Calculated properties

crystal	space group	case	functional	volume per atom [Å³ per atom]	expt.
orthorhombic MnS (manganese sulfide)	Cmc21	-	GGA-PBE	20.7	MnS (F-43m): volume = 21.95 Å³/atom (diffraction)
trigonal AsGa3N2	P3m1	-	WC	15.0	-
CsCl-type FeTi	-	-	EAM (force field)	14.1	volume = 13.18 Å³/atom (diffraction)
A-type La2O3	-	-	PBE+D3(BJ)	16.5	La2O3 (Ia-3): volume = 18.62 Å³/atom (diffraction)
fcc Cu	-	+2% uniaxial strain along [111]	EAM (force field)	11.9	unstrained Cu (Fm-3m): volume = 11.50 Å³/atom (diffraction)
monoclinic ordered Mg0.5Zn0.5WO4	P2	+0.5% uniaxial strain along [001]	PET-OMAD-S (machine-learned potential)	11.0	-
hexagonal AlC4SiTi6	P-6m2	-	GGA-PBE	12.4	-
monoclinic NbO4Si	P2	-	BLYP	18.6	-